DFT results

Within GGA-PBE, LiEu2CuGe2 in Imm2 is found to have a magnetic moment of 0.00 μB per atom.
orthorhombic PdYZn2 in Pmmn, no. 59 was studied in r2SCAN meta-GGA, where its magnetic moment equals 0.00 μB per atom.
Within GGA-PBE, orthorhombic O2Pr2Se in Amm2, no. 38 (remark: 4f moments left out) is found to have a magnetic moment of 0.00 μB per atom.
Within rev-vdW-DF2, RbClO3 in R3m is found to have a magnetic moment of 0.00 μB per atom.
Within GGA-PBE, Hf5Ga3 in P63/mcm is found to have a magnetic moment of 0.00 μB per atom.
KLaAuSb in F-43m was studied in r²SCAN+rVV10, where its magnetic moment equals 0.00 μB per atom.
orthorhombic NNbO2Sr in I212121, no. 24 was studied in r²SCANh, where its magnetic moment equals 0.00 μB per atom.
KCrBr2F2 in P2/c was studied in r²SCAN+U (remark: the magnetic order is undecided), where its magnetic moment equals 0.50 μB per atom.
Within r2SCAN meta-GGA, monoclinic AsMn3Sb2 in C2/c, no. 15 is found to have a magnetic moment of 1.85 μB per atom.
tetragonal B5CK in I4/mmm, no. 139 was studied in r2SCAN meta-GGA, where its magnetic moment equals 0.00 μB per atom.
Within r2SCAN meta-GGA, PaSe2Cl in P21/m is found to have a magnetic moment of 0.00 μB per atom.
Within r2SCAN meta-GGA, rhombohedral KMgO4V in R-3, no. 148 is found to have a magnetic moment of 0.00 μB per atom.
trigonal Br2La3 in P-3m1, no. 164 was studied in r²SCAN+rVV10 (remark: the magnetic order is undecided), where its magnetic moment equals 0.00 μB per atom.
kyawthuite (BiO4Sb) was studied in r²SCAN+rVV10, where its magnetic moment equals 0.00 μB per atom.
cubic CrSSb in P213, no. 198 was studied in r²SCAN+rVV10, where its magnetic moment equals 1.00 μB per atom.
double perovskite Ba2CdO6Re was studied in r2SCAN meta-GGA, where its magnetic moment equals 0.10 μB per atom. In the lab, Ba2CdO6Re (I4/m) shows a saturation moment per atom of 0.021 μB (polycrystal, 2 K, magnetometry at 7 T).
MnTe in Cm was studied in r2SCAN meta-GGA, where its magnetic moment equals 0.00 μB per atom.
Within r²SCAN0, rhombohedral BeF3Li in R-3c, no. 167 is found to have a magnetic moment of 0.00 μB per atom.
Within r²SCAN+U, orthorhombic Cl8CoLi5 in Immm, no. 71 is found to have a magnetic moment of 0.00 μB per atom.
BaLa2ZnS5 in I4/mcm was studied in r2SCAN meta-GGA, where its magnetic moment equals 0.00 μB per atom.
trigonal Au2Ba2BiK in P-3m1, no. 164 was studied in r²SCAN+rVV10, where its magnetic moment equals 0.00 μB per atom.
tetragonal AgLiTe in I4/mmm, no. 139 was studied in r²SCAN+rVV10, where its magnetic moment equals 0.00 μB per atom.
Within r2SCAN meta-GGA, tetragonal Al3Fe5 in I4/mmm, no. 139 is found to have a magnetic moment of 1.49 μB per atom.
elpasolite-type F6FeH8N2Na was studied in r2SCAN meta-GGA, where its magnetic moment equals 0.00 μB per atom.
Within GGA-PBE, orthorhombic Ag5Se3Tl in Cmcm, no. 63 is found to have a magnetic moment of 0.00 μB per atom.
Within r²SCAN+U, tetragonal F6NiRb2Sc in I4/mmm, no. 139 (remark: the magnetic order is undecided) is found to have a magnetic moment of 0.00 μB per atom.
orthorhombic Ni5PtTi2 in Ama2, no. 40 was studied in r2SCAN meta-GGA, where its magnetic moment equals 0.00 μB per atom.
CsCl-type IrGa in Pm-3m was studied in r2SCAN meta-GGA, where its magnetic moment equals 0.00 μB per atom.
Within r²SCAN+rVV10, Ca2BN in C2/m is found to have a magnetic moment of 0.00 μB per atom.
Within r2SCAN meta-GGA, cubic Be4MoV in F-43m, no. 216 is found to have a magnetic moment of 0.00 μB per atom.
Within r²SCAN+rVV10, orthorhombic Ni3RbS4Tl in Cmmm, no. 65 is found to have a magnetic moment of 0.00 μB per atom.
tetragonal CaF4Hg in P4/mmm, no. 123 was studied in r2SCAN meta-GGA, where its magnetic moment equals 0.00 μB per atom.